| crystal | space group | case | functional | remark | result | measured |
|---|---|---|---|---|---|---|
| CoPt2Ni | Cmmm | - | DFT (PBEsol) | not the ground state | longest distance from Pt to its first shell of neighbours 2.684 Å | - |
| MgNi2Zn | Fm-3m | keeping the MgNi2Sn lattice | WC | - | magnetic moment 0.00 μB per atom | - |
| monoclinic tungsten trioxide | P2_1/c | ε_[100] = +1%, uniaxial | DFT (PBE) | - | electron effective mass 0.36 electron masses | unstrained WO3 (P21/c): electron mass = 0.9 m_e (298 K, approximate value) |
| Ga5AlAs6 | Cm | - | PET-OMat-S (machine-learned potential) | - | bulk modulus 60 GPa | - |
| HfZr3C2N2 | Cm | - | DFT-LDA | - | shortest distance from C to its first shell of neighbours 2.257 Å; longest distance from C to its first shell of neighbours 2.310 Å | - |
| KLaSn2O6 | P4/mmm | - | r2SCAN meta-GGA | - | volume 13.4 Å³ per atom | - |
| CdZnO2 | P4/nmm | - | WC | - | density of states within about 0.2 eV of the Fermi level 0.183 states/eV per atom | - |
| MnCoAgGe | F-43m | - | PET-OMat-S (machine-learned potential) | - | formation energy 0.19 eV per atom | - |
| Ba3ZrTi2O9 | P4mm | ε_[001] = -1%, uniaxial | r2SCAN meta-GGA | - | lattice constant a 4.091 Å; lattice constant c 12.07 Å; density 6.107 g/cm³; mean distance to the nearest neighbour 2.167 Å; shortest distance from O to its first shell of neighbours 1.934 Å; longest distance from O to its first shell of neighbours 2.137 Å | - |
| Zr2CN | R-3m | +0.5% (0001) biaxial strain | DFT (PBEsol) | - | density of states within about 0.2 eV of the Fermi level 0.254 states/eV per atom; mean Fermi velocity 8.130 10⁵ m/s; energy relative to the unstrained cell 0.956 meV/atom; mean in-plane stress, positive in tension 2.547 GPa | - |
| GeSiO4 | Cmmm | - | r2SCAN meta-GGA | - | hole mass (harmonic mean over directions) 1.275 m_e | - |
| sodium hexafluoroantimonate (NaSbF6) | Fm-3m | ε_[110] = +0.8%, uniaxial | r2SCAN meta-GGA | - | electron effective mass 0.95 electron masses | - |
| BiRuO3 | R3m | - | MACE-MPA-0 (machine-learned potential) | - | lowest optical phonon at the zone centre (negative if imaginary) 80.41 cm⁻¹ | - |
| Al4Se3S | P3m1 | - | PBE+D3 | - | formation energy -0.76 eV per atom | - |
| Ge3Si3N8 | Pm | -2% (010) biaxial strain | DFT (PBEsol) | - | electron effective mass 0.41 electron masses | - |
| H4MgCdO4 | - | sheet, +4% biaxial strain in its plane | DFT (PBEsol) | - | energy relative to the unstrained cell 13.12 meV/atom; mean in-plane stress, positive in tension 2.779 N/m | - |
| La2ScInO6 | P2_1/c | - | r²SCANh | - | calculated band gap 5.85 eV | - |
| NaLiAl2Se4 | P4/mmm | - | DFT-LDA | - | density of states within about 0.2 eV of the Fermi level 0.377 states/eV per atom | - |
| silica (SiO2) | P6_222 | (0001)-plane biaxial strain: +2.4%, cell clamped out of plane | Tersoff (force field) | - | energy relative to the unstrained cell 11.67 meV/atom; mean in-plane stress, positive in tension 5.261 GPa | - |
| TaW4Nb3 | Cmmm | under +2.25% shear between [001] and [010] | DFT (PBE) | - | density of states within about 0.2 eV of the Fermi level 0.698 states/eV per atom; energy relative to the unstrained cell 2.729 meV/atom; shear stress 2.311 GPa | - |
| GeSi6C7 | I-4m2 | -3% biaxial strain in the (100) plane | MACE-MPA-0+D3(BJ) (machine-learned potential) | - | energy relative to the unstrained cell 32.27 meV/atom; mean in-plane stress, positive in tension -17.05 GPa | - |
| CdMnS2 | Cm | [100] axis strained by +2.4%, remaining dimensions unchanged | DFT-LDA | - | electron effective mass 0.22 electron masses | - |
| manganese orthotellurate (Mn3TeO6) | R3 | - | DFT (PBEsol) | - | volume 11.4 Å³ per atom | Mn3TeO6 (R-3): volume = 12.11 Å³/atom (293 K, diffraction) |
| YInO3 | R32 | - | r2SCAN meta-GGA | doubtful | hole mass (harmonic mean over directions) 2.558 m_e | - |
| C15 Au2Pb | - | +1% (001) biaxial strain | r2SCAN meta-GGA | - | energy relative to the unstrained cell 1.478 meV/atom; mean in-plane stress, positive in tension 0.930 GPa | - |
| Ba2TiSnO6 | Fm-3m | +2.4% biaxial strain in the (001) plane | rigid-ion Morse (force field) | - | volume 13.7 Å³ per atom | - |
| MgZn7O8 | Pm | - | HSE06@PBE | - | calculated band gap 2.82 eV | - |
| B11 TiAg | P4/nmm | - | r2SCAN meta-GGA | doubtful | density of states within about 0.2 eV of the Fermi level 0.398 states/eV per atom; mean Fermi velocity 4.315 10⁵ m/s | - |
| Y2HfSiO7 | Cm | [001] axis strained by +1%, remaining dimensions unchanged | MACE-MPA-0 (machine-learned potential) | - | energy relative to the unstrained cell 0.596 meV/atom; uniaxial stress, positive in tension 1.281 GPa | - |
| CoPt3Ni2 | P2/m | - | PET-OMat-S (machine-learned potential) | - | shear modulus (Hill average) 89.54 GPa; Young's modulus (Hill average) 232.8 GPa; Poisson's ratio (Hill average) 0.300; longitudinal speed of sound in a polycrystal 4.458 km/s; transverse speed of sound in a polycrystal 2.382 km/s; elastic Debye temperature 333.9 K | - |
| MoSSe | P-3m1 | - | optB88-vdW | - | formation energy -0.86 eV per atom | - |
| GeAl2 | P-3m1 | - | DFT (PBE) | - | density 4.033 g/cm³; mean distance to the nearest neighbour 2.841 Å; lattice constant a 2.956 Å; lattice constant c 6.886 Å; mean distance from the Ge site to its 12 nearest neighbours 2.918 Å | - |